{"compound": "V2MnHgO6", "space_group": "I41/amd, no. 141", "method": "r2SCAN+U", "energy of formation [eV/atom]": -2.02}
{"compound": "L12 SnPt3", "method": "r2SCAN", "net moment [μB/atom]": 0.00}
{"compound": "FeN3O3Cl", "space_group": "P63mc", "method": "r2SCAN+rVV10", "calculated band gap [eV]": 1.63}
{"compound": "monoclinic bismuth scandium oxide", "method": "HSE06", "calculated band gap [eV]": 3.89}
{"compound": "CuTlTe", "space_group": "P4/nmm, no. 129", "method": "PBE", "energy of formation [eV/atom]": -0.13}
{"compound": "InTi2C MAX phase", "method": "r2SCAN+rVV10", "density [g/cm³]": 6.21, "energy above competing phases [meV/atom]": -41, "cohesive energy [eV/atom]": 5.86, "states at Fermi level [per eV per atom]": 0.28, "expt.": "density = 6.2 g/cm³ (theoretical density from lattice parameters)"}
{"compound": "Ni2TiP2", "space_group": "P-3m1, no. 164", "method": "r2SCAN+rVV10", "density [g/cm³]": 5.74, "energy above competing phases [meV/atom]": 22, "cohesive energy [eV/atom]": 5.24, "states at Fermi level [per eV per atom]": 0.86}
{"compound": "CoHgCsF6", "space_group": "I-4m2, no. 119", "method": "r2SCAN+U", "net moment [μB/atom]": 0.00}
{"compound": "RbBaBi", "space_group": "P63/mmc", "method": "r2SCAN+rVV10", "volume [Å³/atom]": 41.4}
{"compound": "Co2InSe4", "space_group": "Pmn21", "method": "r2SCAN", "largest atomic moment [μB]": 2.21, "magnetisation [T]": 0.00, "size of the spin polarisation at Fermi level [%]": 0.0, "lead of parallel spins over the best other order [meV per magnetic atom]": -93}
{"compound": "rock salt cerium monophosphide", "method": "r2SCAN", "remark": "the magnetic order is undecided", "largest atomic moment [μB]": 0.87, "magnetisation [T]": 0.20, "size of the spin polarisation at Fermi level [%]": 86, "lead of parallel spins over the best other order [meV per magnetic atom]": 2, "expt.": "ordered moment = 0.8 μB (for Ce)"}
{"compound": "LiAlO2 (lithium aluminium oxide)", "space_group": "I41/amd, no. 141", "method": "r2SCAN", "net moment [μB/atom]": 0.00}
{"compound": "Mn11Li23SbO36", "space_group": "C2, no. 5", "method": "r2SCAN+U", "remark": "the magnetic order is undecided", "largest atomic moment [μB]": 2.63, "magnetisation [T]": 0.64}
{"compound": "B2H5Cl", "space_group": "P21, no. 4", "method": "r2SCAN+D4", "lattice energy [kJ/mol]": 27.1}
{"compound": "FeLi3O4", "space_group": "I-42m, no. 121", "method": "r2SCAN+U", "net moment [μB/atom]": 0.38}
{"compound": "Ru2SrLi2O7", "space_group": "I4/mmm, no. 139", "method": "r2SCAN", "volume [Å³/atom]": 10.9}
{"compound": "NiLiF3", "space_group": "R-3, no. 148", "method": "r2SCAN+U", "largest atomic moment [μB]": 1.75, "magnetisation [T]": 0.00, "lead of parallel spins over the best other order [meV per magnetic atom]": -25}
{"compound": "Cs2PbBrF5", "space_group": "Cm", "method": "derived from G0W0 from HSE06", "widening of HSE06's gap by G0W0 [eV]": 2.26}
{"compound": "Tm2CO", "space_group": "R-3m, no. 166", "method": "r2SCAN", "volume [Å³/atom]": 14.3}
{"compound": "YScO3", "space_group": "R3c", "method": "r2SCAN", "energy of formation [eV/atom]": -3.83}
{"compound": "YGdN2", "space_group": "R-3m, no. 166", "method": "r2SCAN", "energy of formation [eV/atom]": -1.87}
{"compound": "Ni3Fe3Ge2", "space_group": "R3m, no. 160", "method": "r2SCAN", "remark": "the magnetic order is undecided", "largest atomic moment [μB]": 3.03, "magnetisation [T]": 0.00, "size of the spin polarisation at Fermi level [%]": 0.0, "lead of parallel spins over the best other order [meV per magnetic atom]": -2}
{"compound": "Tm2O2S (thulium oxysulfide)", "space_group": "P-3m1, no. 164", "method": "PBE", "density [g/cm³]": 8.44, "energy above competing phases [meV/atom]": -89, "expt.": "density = 8.59 g/cm³ (X-ray)"}
{"compound": "Au5Lu4Ca", "space_group": "Cmcm, no. 63", "method": "r2SCAN", "net moment [μB/atom]": 0.00}
{"compound": "GaSi2Te", "space_group": "P-3m1, no. 164", "method": "PBE", "energy of formation [eV/atom]": -0.15}
{"compound": "ZnCN2 (zinc carbodiimide)", "space_group": "R-3m, no. 166", "method": "HSE06", "calculated least direct gap [eV]": 4.72, "density [g/cm³]": 4.07, "energy above competing phases [meV/atom]": 83}
{"compound": "RuFeZnO4", "space_group": "Imma, no. 74", "method": "r2SCAN+U", "net moment [μB/atom]": 0.86}
{"compound": "GeOS", "space_group": "R-3", "method": "r2SCAN", "calculated band gap [eV]": 3.19}
{"compound": "BeCuOs4Zr3", "space_group": "C2/m, no. 12", "method": "r2SCAN", "calculated band gap [eV]": 0.00}
{"compound": "Bi2SeS2", "space_group": "Pnma, no. 62", "method": "r2SCAN+rVV10", "density [g/cm³]": 7.14, "energy above competing phases [meV/atom]": 4, "cohesive energy [eV/atom]": 3.23}
{"compound": "Zn2MgN2", "space_group": "P-3m1, no. 164", "method": "r2SCANh", "calculated least direct gap [eV]": 1.39, "density [g/cm³]": 5.63}
{"compound": "Cd2NaF5", "space_group": "C2/c, no. 15", "method": "r2SCAN", "calculated band gap [eV]": 3.95}